Measurements on InN (P63mc) find a volume of 15.39 Å³/atom (diffraction). With PET-MAD-S 1.6 (machine-learned potential), we obtain for wurtzite InN (P63mc) a volume of 16 Å³/atom.